DFT results

Pd2InSe3 [P-3m1] | r2SCAN+rVV10 | spectral width of the hyperbolic region 0.00 eV | chroma C* 2 | CIE L* 79 | a* (CIE 1976 L*a*b*) 0.00 | yellowness (b*) -2 | lowest plasma energy E<sub>p</sub> over electric-field directions 2.63 eV
SiO2 [P4nc] | r2SCAN+rVV10 | average volume per atom 14 Å³ per atom; vs lab value: SiO2 (P3221): volume 12.58 Å³/atom (298 K, diffraction)
KSc<sub>2</sub>AsS<sub>2</sub> [P-3m1, trigonal] | r2SCAN meta-GGA | ρ<sub>calc</sub> 3.32 g cm⁻³ | formation energy ΔE<sub>cp</sub> relative to the most competing phases 8 meV atom⁻¹
ScFeGe [P-62m, hexagonal] | r2SCAN meta-GGA | average volume per atom 16 Å³ per atom
InGaS2 [P-1] | r2SCAN+rVV10 | enthalpy of formation -0.7 eV per atom
RbIrAs [P4/nmm, tetragonal] | r2SCAN meta-GGA | Allen–Dynes logarithmic average frequency 11.9 meV | λ⟨ω²⟩ (r2SCAN) 75 meV²
NaSbTe<sub>2</sub> [C2/c, monoclinic] | r2SCAN meta-GGA | clamped-ion dielectric permittivity ε(∞) 12.40 | lowest zone-centre optical mode frequency 33 cm⁻¹ | frequency of the highest optical mode at the Γ point (LO–TO splitting included) 168 cm⁻¹ | mean wavenumber of the polar vibrational modes 49 cm⁻¹
Zn<sub>2</sub>NCl [I-42d, tetragonal] | r2SCAN+rVV10 | ρ<sub>calc</sub> 4.62 g cm⁻³ | formation energy ΔE<sub>cp</sub> relative to the most competing phases 11 meV atom⁻¹ | cohesive energy 3.03 eV per atom
RhTe<sub>3</sub> [C2/m, monoclinic] | r2SCAN+D4 | ρ<sub>calc</sub> 7.30 g cm⁻³ | formation energy ΔE<sub>cp</sub> relative to the most competing phases 73 meV atom⁻¹ | density of states at the Fermi level 0.35 per eV per atom
RbSbS<sub>2</sub> [C2/c, monoclinic] | r2SCAN meta-GGA | enthalpy of formation -0.9 eV per atom
CsHfS<sub>2</sub> [R-3m, rhombohedral] | DFT (PBE) | average volume per atom 25 Å³ per atom
B<sub>2</sub>O<sub>3</sub> [C2, monoclinic] | r2SCAN+rVV10 | average volume per atom 11 Å³ per atom; vs lab value: B2O3 (P3121): volume 9.05 Å³/atom (diffraction)
ordered Ba<sub>0.5</sub>Ca<sub>0.5</sub>Bi [P2<sub>1</sub>/m, monoclinic] | r2SCAN+rVV10 | ρ<sub>calc</sub> 6.39 g cm⁻³ | formation energy ΔE<sub>cp</sub> relative to the most competing phases 123 meV atom⁻¹ | cohesive energy 3.31 eV per atom | density of states at the Fermi level 0.14 per eV per atom
CsCu3O2 [P-3m1] | HSE06 hybrid DFT | calculated band gap 2.8 eV
AuIn [P63/mmc] | r2SCAN meta-GGA | 300 K resistivity of 8-nm-wide square nanowires calculated with the r²SCAN functional 22.7 uOhm cm
LaCo4Si3P9 [R3] | r2SCAN meta-GGA | enthalpy of formation -0.6 eV per atom
CsIn<sub>3</sub>Al<sub>2</sub>Te<sub>8</sub> [C2/m, monoclinic] | r2SCAN+rVV10 | calculated minimum direct energy gap 0.87 eV
monoclinic V<sub>6</sub>C<sub>5</sub> [C2/m, monoclinic] | r2SCAN meta-GGA | Fermi velocity (RMS average) 2.54 10⁵ m/s
1T-CoTe<sub>2</sub> | r2SCAN meta-GGA | enthalpy of formation -0.2 eV per atom; vs lab value: CoTe2 (Pnnm): formation enthalpy -19.5 kcal/mol (measured at 603-723 K, corrected to 298 K with estimated heat capacity change, emf cell)
HfZrCu [Fmmm, orthorhombic] | r2SCAN meta-GGA (remark: the magnetic order is undecided) | magnetic moment 0.0 μB/atom
Ca<sub>2</sub>ThAs<sub>2</sub>Br<sub>2</sub> [R-3m, rhombohedral], carriers: electrons | a calculation of masses (PBEsol's bands fitted to HSE06's, without spin-orbit coupling) | effective mass m* of electrons along the axis of smallest mass from the HSE06 hybrid functional 0.39 m_0 | largest principal electron effective mass (HSE06) 2.20 m_0 | n-type DOS effective mass m<sub>d</sub>* at the HSE06 level 1.69 m_0 | assured m*<sub>DOS</sub>,e (HSE06) 1.69 m_0 | HSE06 conduction-band complexity factor 5.6 | assured Fermi surface complexity factor for electrons from HSE06 5.6
Cs<sub>8</sub>Hf<sub>4</sub>AsF<sub>21</sub> [P3m1, trigonal] | PBE0 | enthalpy of formation -3.4 eV per atom
CaBe2As2 [P-3m1], temperature: 300, grain: 50, mass of: Be, mass: 69.7 | Boltzmann equation in r2SCAN+rVV10, with Be's mass set to 69.7 | average lattice thermal conductivity at room temperature (BTE, r2SCAN) with the atomic mass of one element changed 8.32 W m-1 K-1 | maximum directional κ<sub>L</sub> at room temperature from the r2SCAN phonon Boltzmann transport equation with one element's mass modified 9.79 W m-1 K-1 | r2SCAN BTE phonon thermal conductivity κ<sub>ph</sub> in the direction of poorest heat conduction at room temperature, with one element assigned a different mass 5.38 W m-1 K-1 | lattice thermal conductivity anisotropy κ<sub>max</sub>/κ<sub>min</sub> at room temperature with one element's mass changed (BTE, r2SCAN) 1.82 | orientationally averaged lattice thermal conductivity κ<sub>l</sub> at room temperature with monoisotopic elements and mass substitution on one species (Peierls–Boltzmann equation, r2SCAN) 8.35 W m-1 K-1 | mean relative phonon linewidth at room temperature (BTE, r2SCAN, one element's mass changed) 0.9 %
MgGa2Te4 [I-4] | r2SCAN meta-GGA | ρ<sub>calc</sub> 4.89 g cm⁻³ | formation energy ΔE<sub>cp</sub> relative to the most competing phases -7 meV atom⁻¹ | cohesive energy 2.95 eV per atom
ZnFe<sub>2</sub>GeO<sub>6</sub> [R3, rhombohedral] | r2SCAN+U | average volume per atom 10 Å³ per atom
Tl<sub>5</sub>Se<sub>2</sub>I [I4/mcm, tetragonal], start: r²SCAN | G0W0@r2SCAN | minimum direct G0W0 band gap (r2SCAN starting point) 1.29 eV | offset of the smallest direct gap above the band gap in G0W0 starting from r2SCAN 0.00 eV
BiTaOF<sub>6</sub> [P2<sub>1</sub>, monoclinic] | r2SCAN meta-GGA | ρ<sub>calc</sub> 6.09 g cm⁻³ | formation energy ΔE<sub>cp</sub> relative to the most competing phases 35 meV atom⁻¹ | cohesive energy 5.06 eV per atom
ThAsBr [Pmmn, orthorhombic] | r2SCAN+rVV10 | ρ<sub>calc</sub> 6.46 g cm⁻³ | formation energy ΔE<sub>cp</sub> relative to the most competing phases 187 meV atom⁻¹ | cohesive energy 5.21 eV per atom
Li<sub>2</sub>BAsO<sub>4</sub> [Cc, monoclinic] | r2SCAN meta-GGA | average volume per atom 14 Å³ per atom
Mn<sub>2</sub>SbI [R-3m, rhombohedral] | r2SCAN+rVV10 | enthalpy of formation -0.2 eV per atom
CsAu<sub>3</sub>S<sub>2</sub> [P-3m1, trigonal] | r2SCAN+rVV10 | average volume per atom 28 Å³ per atom; vs lab value: volume 28.11 Å³/atom (diffraction)
trirutile LiNbWO<sub>6</sub> | r2SCAN+D4 | magnetic moment 0.0 μB/atom